Simulation summary

tetragonal LaCuZnGa2 in No. 119; r²SCAN; lattice constant a: 4.296 Å; lattice constant c: 10.25 Å; density: 7.148 g/cm³; mean distance to the nearest neighbour: 2.666 Å
orthorhombic SrAg2SiTe4 in No. 23; r²SCAN; lattice constant a: 7.519 Å; lattice constant b: 7.765 Å; lattice constant c: 8.515 Å; density: 5.624 g/cm³; mean distance to the nearest neighbour: 2.701 Å
manganese aluminium boride MAB phase; PBEsol; lattice constant a: 2.870 Å; lattice constant b: 10.99 Å; lattice constant c: 2.798 Å; density: 5.962 g/cm³; mean distance to the nearest neighbour: 1.991 Å; mean distance from Mn to its 6 nearest neighbours: 2.127 Å [expt.: a = 2.921, b = 11.071, c = 2.897 Å (single crystal, 296 K, single-crystal X-ray diffraction, on the paper's own axes)]
tetragonal Ni8Sn in No. 139, +3% isotropic strain within the (001) plane; r²SCAN; lattice constant a: 7.800 Å; lattice constant c: 3.462 Å; density: 9.277 g/cm³; mean distance to the nearest neighbour: 2.453 Å; shortest distance from Ni to its first shell of neighbours: 2.408 Å; longest distance from Ni to its first shell of neighbours: 2.716 Å
Ca2IrB in R3m; r²SCAN; lattice constant a: 3.671 Å; lattice constant c: 23.24 Å; density: 5.200 g/cm³; mean distance to the nearest neighbour: 2.555 Å
Y2CuZnAs2O2 in P-4m2; r²SCAN; lattice constant a: 3.864 Å; lattice constant c: 9.002 Å; density: 6.038 g/cm³; mean distance to the nearest neighbour: 2.364 Å
orthorhombic cobalt monoboride (CoB) in No. 62, +1.6% isotropic strain within the (001) plane; r²SCAN; lattice constant a: 5.195 Å; lattice constant b: 3.093 Å; lattice constant c: 3.832 Å; density: 7.522 g/cm³; mean distance to the nearest neighbour: 1.954 Å; shortest distance from B to its first shell of neighbours: 1.849 Å [expt.: CoB (Pnma): a = 5.25, b = 3.042, c = 3.956 Å (powder X-ray diffraction, on the paper's own axes); unstrained CoB (Pnma): density 7.32 g/cm³ (theoretical density)]
tetragonal TaNi6Sn in No. 123, +2% isotropic strain within the (110) plane; r²SCAN; lattice constant a: 3.678 Å; lattice constant c: 7.460 Å; density: 10.73 g/cm³; mean distance to the nearest neighbour: 2.557 Å; shortest distance from Sn to its first shell of neighbours: 2.557 Å; longest distance from Sn to its first shell of neighbours: 2.674 Å
trigonal W2S3Te in No. 156; r2SCAN+D3(BJ); lattice constant a: 3.250 Å; lattice constant c: 12.84 Å; density: 8.360 g/cm³; mean distance to the nearest neighbour: 2.463 Å; shortest distance from S to its first shell of neighbours: 2.406 Å; longest distance from S to its first shell of neighbours: 2.424 Å
TiTaCr4 in F-43m; r²SCAN; lattice constant a: 6.856 Å; density: 9.004 g/cm³; mean distance to the nearest neighbour: 2.563 Å
PbSnO3 in R-3, at 3 GPa; r²SCAN; lattice constant a: 5.433 Å; lattice constant c: 18.41 Å; density: 7.915 g/cm³; mean distance to the nearest neighbour: 2.101 Å; shortest distance from Sn to its first shell of neighbours: 2.057 Å; longest distance from Sn to its first shell of neighbours: 2.070 Å [expt.: PbSnO3 (phase not stated) at ambient pressure: density 8.1 g/cm³]
tetragonal CHN, pressure: 6 GPa; HSE06+D3; lattice constant a: 3.738 Å; lattice constant c: 4.103 Å; density: 1.565 g/cm³; mean distance to the nearest neighbour: 1.104 Å; shortest distance from C to its first shell of neighbours: 1.082 Å; longest distance from C to its first shell of neighbours: 1.148 Å [expt.: CHN (phase I (tetragonal, high-temperature), I4mm) at ambient pressure: a = 4.63, c = 4.34 Å (diffraction)]